Simulation summary

Formula & Space group & Functional & Remark & Formation energy [eV/atom] & measured \\
\hline
LiCNS & P63mc & PET-MAD-S 1.6 (machine-learned potential) & - & -0.47 & - \\
Rb$_2$GeSnIBr$_5$ & Pmmm, #47 & PBE+D3(BJ) & doubtful: it includes the strain energy of another functional's geometry & -1.40 & - \\
ScAlO3 & I4/mcm & DFT-PBE & doubtful: it includes the strain energy of another functional's geometry & -3.04 & - \\
La2LuAl3O9 & P-3m1 & MACE-MPA-0 (machine-learned potential) & - & -3.40 & - \\
Ag$_2$CuClBr$_2$ & P3m1, #156 & PET-OMat-S (machine-learned potential) & - & -0.39 & - \\
Au$_3$Bi & Pmmn, #59 & LAK & doubtful: it includes the strain energy of another functional's geometry & 0.13 & - \\
Ta$_3$Co$_3$Ge$_2$Si & P-6, #174 & DFT-PBEsol & - & -0.50 & - \\
AlB2-type zirconium boride & P6/mmm, #191 & DFT-r2SCAN & - & -1.07 & formation enthalpy = -279 kJ/mol (298 K, calorimetry) \\
C15 Pt$_2$Y & - & PET-OMat-S (machine-learned potential) & - & -1.11 & - \\
HfTi2TaSi8 & Pm & SCAN & doubtful: it includes the strain energy of another functional's geometry & -0.44 & - \\
PtCo$_3$SiGe$_3$ & Pm, #6 & DFT-PBEsol & doubtful: it includes the strain energy of another functional's geometry & -0.41 & - \\
Sn3Si5 & Pm & DFT-r2SCAN & doubtful: it includes the strain energy of another functional's geometry & 0.14 & - \\
Mo3C2Si & P63/mmc & DFT-PBEsol & - & -0.10 & - \\
BaPb$_3$Al$_2$Nb$_2$O$_{12}$ & I4mm, #107 & DFT-r2SCAN & - & -2.56 & - \\
In2Ga2P3Sb & Amm2 & PET-OMat-S (machine-learned potential) & - & -0.21 & - \\
Pb$_2$HfTiO$_6$ & P4/mmm, #123 & rSCAN & doubtful: it includes the strain energy of another functional's geometry & -2.71 & - \\
Cu$_2$GaAlO$_4$ & Pc, #7 & DFT-PBEsol & - & -1.59 & - \\
BiPd & P6$_3$/mmc, #194 & PET-MAD-S 1.6 (machine-learned potential) & - & -0.30 & - \\
Zr$_3$Si$_5$C$_8$ & P3m1, #156 & SevenNet-l3i5 (machine-learned potential) & - & 0.02 & - \\
InPt$_2$ & Fd-3m, #227 & DFT-PBE & - & -0.20 & - \\
Sn2Ge3Te5 & C2/m & vdW-DF & - & -0.20 & - \\
TaCr$_4$CN$_4$ & P3m1, #156 & DFT-PBEsol & doubtful: it includes the strain energy of another functional's geometry & -0.67 & - \\
Fe$_3$Si (triiron silicide) & Fm-3m, #225 & DFT-PBE & - & -0.32 & formation enthalpy = -93.72 kJ/mol \\
TaMoS$_2$Se$_2$ & P3m1, #156 & DFT (LDA) & doubtful: it includes the strain energy of another functional's geometry & -0.95 & - \\